First-principles data

[MACE-MPA-0 (machine-learned potential)] Ge3Si (P3m1, No. 156): lowest optical-branch frequency at the BZ center (negative for an imaginary mode) = 83.57 cm-1
[CHGNet 0.3.0 (machine-learned potential)] aluminum: bulk modulus K = 51 GPa [measured: bulk modulus 76.9 GPa (face-centred cubic, literature experiment)]
[rev-vdW-DF2] ReSSe (P63mc, No. 186), pressure: 1 GPa: density of states within about 0.2 eV of the Fermi energy = 0.742 states/eV per atom
[SevenNet-l3i5+D3(BJ) (machine-learned potential)] In4Te2SeS (P3m1) (remark: without LO-TO splitting): highest Γ-point phonon frequency = 231 cm-1
[LDA] GaAlO3 (R3c), +1% biaxial strain in the (0001) plane, other dimensions held: mean nearest-neighbour distance = 1.885 Å, minimum first-shell distance around O = 1.878 Å, distance from oxygen to the furthest atom in its first coordination sphere = 2.084 Å
[SevenNet-0+D3(BJ) (machine-learned potential)] Sn2O3H2 (R-3, No. 148) (remark: doubtful: the cells may differ in a second way, such as a distortion that only some of them made, so their differences needn't come from the stated change): average volume per atom = 13.4 Å³/atom
[revPBE] Li-Hg compound Li3Hg (Fm-3m, No. 225): density of states within about 0.2 eV of the Fermi energy = 0.389 states/eV per atom, average electron speed at the Fermi level = 8.493 10⁵ m/s, shear modulus (VRH average) = 12.12 GPa, Young's modulus (Voigt–Reuss–Hill average) = 32.41 GPa, c11 = 36.88 GPa, c12 = 31.28 GPa
[TPSS] Hf2Zr3CN4 (R-3m, No. 166): density of states within about 0.2 eV of the Fermi energy = 0.321 states/eV per atom
[MACE-MPA-0 (machine-learned potential)] Co2Si (P63/mmc), at 10 GPa: average volume per atom = 10.4 Å³/atom [measured: Co2Si (Pnma) at ambient pressure: volume 10.89 Å³/atom (diffraction)]
[PET-OMat-S (machine-learned potential)] cesium rhodium gold carbide (Cs4RhAuC4) (P-3m1, No. 164): average volume per atom = 30.3 Å³/atom
[r²SCAN] molybdenum monocarbide (P63/mmc, No. 194), pressure: 10 GPa: density of states within about 0.2 eV of the Fermi energy = 0.359 states/eV per atom, average electron speed at the Fermi level = 3.714 10⁵ m/s
[PET-OMAD-S (machine-learned potential)] GeSi3C3Sn (R3m, No. 160): average volume per atom = 13.9 Å³/atom
[SevenNet-l3i5 (machine-learned potential)] PZT 50/50 (P4/mmm, No. 123): average volume per atom = 13.7 Å³/atom
[GGA-PBEsol] Hf3TaS6Se2, two-dimensional (2D) nanosheet, +6% equibiaxial in-plane strain: density of states within about 0.2 eV of the Fermi energy = 0.427 states/eV per atom, total energy per atom referenced to zero strain = 69.67 meV/atom, avg. in-plane σ_2D (tension > 0) = 4.587 N/m
[GGA-PBE] Bi2Te2Se, sheet: lowest optical-branch frequency at the BZ center (negative for an imaginary mode) = 34.40 cm-1
[LDA] Ge2PBr, two-dimensional (2D) nanosheet, -2% equibiaxial in-plane strain: harmonic average of the effective mass of holes over crystal directions = 0.267 mₑ, total energy per atom referenced to zero strain = 5.367 meV/atom, avg. in-plane σ_2D (tension > 0) = -2.218 N/m